hybrid DFT (HSE06) predicts that SnSe2O6 (P21/c) (+2.4% biaxial strain in the (100) plane) has a mean atomic volume of 15.8 Å3/atom. PET-OMat-S (machine-learned potential) gives NbRuRhPt (Pmmm) a mean atomic volume of 15.1 Å3/atom. MACE-MPA-0 (machine-learned potential) predicts that CaSc2O4 (P21/m) has a frequency of the lowest Γ-point optical mode (negative values denote imaginary frequencies) of 89.69 cm^-1. PET-OMAD-S+D3(BJ) (machine-learned potential) predicts that rhombohedral WS2 (-2.4% uniaxial deformation along [1-100]) (remark: without LO-TO splitting) has an ω_max(Γ) of 437 cm^-1. Measurements on WS2 (P63/mmc) find a highest zone-centre phonon of 438 cm⁻¹ (at 300 K, by infrared reflectance, on a pressed pellet). PET-OMAD-S (machine-learned potential) predicts that cubic double perovskite WZnBa2O6 ((110) biaxial strain, ε = +3.6%) has a frequency of the lowest Γ-point optical mode (negative values denote imaginary frequencies) of 51.30 cm^-1. DFT (r2SCAN) predicts that WAl5 (R32) (+2.4% uniaxial strain along [1-100]) has an average lateral strain of -0.527 %. DFT (r2SCAN) predicts that K (Im-3m) ((001) biaxial strain, ε = +1%) has an in-plane ρλ product of 22.99 10⁻¹⁶ Ω m², a ρλ along the c-axis of 23.07 10⁻¹⁶ Ω m², an energy difference ΔE with respect to the unstrained lattice of 0.195 meV/atom and an average in-plane normal stress (+ tensile, − compressive) of 0.034 GPa. PET-OMAD-S (machine-learned potential) predicts that BiNbO4 (I41/amd) has a C44 of 23.42 GPa, a Poisson's ratio from the Hill-averaged bulk and shear moduli of 0.374, a vL (polycrystal) of 4.957 km s⁻¹, a transverse sound velocity vt of the polycrystalline aggregate of 2.221 km s⁻¹ and a Debye temperature ΘD from the average sound velocity of 299.0 K.